Simulation summary

PET-OMat-S (machine-learned potential) gives TaGe$_{2}$ (I4/mmm) (+1% uniaxial strain parallel to [100]) a mean atomic volume of 16.6 Å³ per atom. Experiment gives unstrained TaGe2 (P6222) a volume of 15.79 Å³/atom (diffraction).
LDA predicts that InGa$_{2}$N$_{3}$ (I$\bar{4}$m2) has a computed E$_{g}$ of 0.70 eV.
PBEsol gives vacancy-ordered double perovskite Cs₂I₆Pd (on the lattice of Rb2PdI6) an incompressibility of 17 GPa.
PET-OMAD-S (machine-learned potential) predicts that CsRbPbBrI$_{5}$ (Imm2) has a heat of formation of -1.00 eV atom⁻¹.
r2SCAN gives a sheet of Si3H a computed E$_{g}$ of 1.06 eV.
PBEsol gives SnSi5Ge6 (P3m1) (-3% biaxial strain in the (0001) plane) an out-of-plane strain ε$_{⊥}$ for the (0001) orientation of 1.510 %.
r2SCAN gives MgHg$_{2}$ZnO$_{4}$ (Pmmm) (under 8 GPa) a unit-cell edge length a of 3.246 angstrom, a b lattice parameter of 4.548 angstrom, a lattice parameter c of 6.475 angstrom, a mass per unit volume of 9.638 g/cm³, an average nearest-neighbor distance ⟨d$_{NN}$⟩ of 2.274 angstrom and a min. Mg–1NN distance of 2.273 angstrom.
MACE-MPA-0 (machine-learned potential) gives cubic CaO₆ScSrTc (F4̄3m) a mean atomic volume of 12.9 Å³ per atom.
HSE06 gives GeSiO4 (P-6m2) (on the lattice of HfSiO4) a computed E$_{g}$ of 3.24 eV.
PBEsol gives HFeO$_{2}$ (P$\bar{1}$) (under 2 GPa) a hole effective mass (harmonic mean over directions) of 1.064 m₀ and a maximum local spin moment of 3.606 μB. Experiment gives HFeO2 (α (goethite), Pnma) at ambient pressure an ordered moment of 4 μB (for Fe).
PBEsol gives PbSiGe$_{2}$ (P3m1) (+0.8% isotropic strain within the (0001) plane) a mean atomic volume of 26.7 Å³ per atom.
mBJ gives LiCrSSe (R3m) a magnetization M of 0.75 μB per atom.
PET-OMat-S (machine-learned potential) gives CoPtCu$_{6}$ (P$\bar{6}$m2) a C$_{44}$ of 40.76 GPa.
PBEsol predicts that AgAuCl$_{2}$ (R$\bar{3}$m) has a heat of formation of -0.10 eV atom⁻¹.
optB88-vdW gives HfTi$_{4}$N$_{5}$ (Immm) (under 8 GPa) a mean atomic volume of 9.8 Å³ per atom.
PBE predicts that AlTaO4 (P-4m2) (at 16 GPa) has a ΔV/V of -7.153 %.
LDA predicts that Ag$_{2}$Cu$_{3}$NiSn$_{2}$ (Pm) has a heat of formation of 0.01 eV atom⁻¹.
RPBE predicts that LiPb (Fd$\bar{3}$m) (remark: doubtful) has an avg. Fermi velocity v$_{F}$ of 6.453 10⁵ m/s.
PBEsol predicts that 4H diamond (C) (P6$_{3}$/mmc) (+0.8% uniaxial strain parallel to [0001]) has a computed E$_{g}$ of 4.48 eV. Measurements on unstrained C (diamond, Fd-3m) find a band gap of 5.48 eV (0 K).
HSE06 predicts that Si3Ge3N8 (Pm) has a computed E$_{g}$ of 4.64 eV.
PBEsol gives spinel CdIn$_{2}$S$_{4}$ (keeping the MgIn$_{2}$S$_{4}$ lattice) an average nearest-neighbor distance ⟨d$_{NN}$⟩ of 2.523 angstrom and a ⟨d$_{NN}$⟩ (Cd site, 4-fold coordination) of 2.494 angstrom.
MACE-MPA-0+D3(BJ) (machine-learned potential) predicts that In$_{5}$PAs$_{2}$Sb$_{2}$ (Imm2) (+3% isotropic strain within the (001) plane) has a mean atomic volume of 30.7 Å³ per atom.
PET-MAD-S 1.6 (machine-learned potential) predicts that CuPt-ordered Ga$_{2}$PAs (R3m) (keeping the Al$_{2}$PAs lattice) has an incompressibility of 67 GPa.
PW91 predicts that TiSiO4 (F-43m) (+2.4% shear strain between [110] and [001]) (remark: doubtful) has a m$_{e}$* of 3.78 m₀.